When Rb2TlAgF6 (space group Fm-3m) is calculated with hybrid DFT (HSE06), the formation energy is -2.15 eV per atom.
We ran DD-r2SCANH with spin-orbit coupling on BaAg₂SiS₄ (space group I4̄2m) and found that its theoretical band gap is 2.50 eV. Measurements on it find a band gap of 2.32 eV (powder, diffuse reflectance).
We ran Boltzmann equation in PET-OMAD, on a structure that the potential relaxed and DFT didn't on Rb₂SnAs₂ (space group Ibam) (temperature: 300) and found that its share of the lattice thermal conductivity that is tunnelling between modes at 300 K by the Boltzmann equation in a learned potential is 18 %, its share of the heat-carrying phonons' scattering that is by four-phonon collisions at 300 K by the Boltzmann equation in a learned potential is 20 % and its free path beyond which half of the heat is carried at 300 K by the Boltzmann equation in a learned potential is 4.7 nm.
When NbRh2B2 (space group Cc) is calculated with DFT (r2SCAN), the magnetic moment is 0.00 μB per atom.
We ran DFT (r2SCAN) on KAcSn₂O₆ (space group Cm) and found that its lowest optical vibration is 55 cm⁻¹ and its width of negative permittivity between 30 and 330 cm⁻¹ is 35 cm⁻¹.
We ran DFT (r2SCAN) on LiSnBi (space group F4̄3m) (wavelength: 250, thickness: 10) and found that its contrast of the reflectance between polarisations at 250 nm is 0 points.
We ran DFT (r2SCAN) on PtAuO4 (space group Cmmm) and found that its density is 11.10 g/cm³, its energy above competing phases is 163 meV/atom, its cohesive energy is 3.62 eV/atom and its states at Fermi level is 0.35 per eV per atom.
We ran DFT (PBEsol) on Na₄AuCd (space group I422) and found that its volume is 26.8 Å³ per atom.
We ran DFT (r2SCAN) on YSnSbO₆ (space group P321) and found that its electron effective mass is 0.38 electron masses.
When Lu₃Al (space group Pm3̄m) is calculated with DFT (PBEsol), the logarithmic mean energy of the phonons that couple is 10.5 meV, the London penetration depth without defects is 57 nm, the coherence length without defects is 1889 nm and the product of λ and the phonons' mean square energy is 66 meV².
When NaSeH (space group R3m) is calculated with r2SCAN+rVV10, the magnetic moment is 0.00 μB per atom.
We ran G0W0 with spin-orbit coupling on tetragonal thallium monoselenide (space group I4/mcm) and found that its theoretical band gap is 0.92 eV. In experiments on TlSe (I4/mcm), the band gap is 0.74 eV (298 K).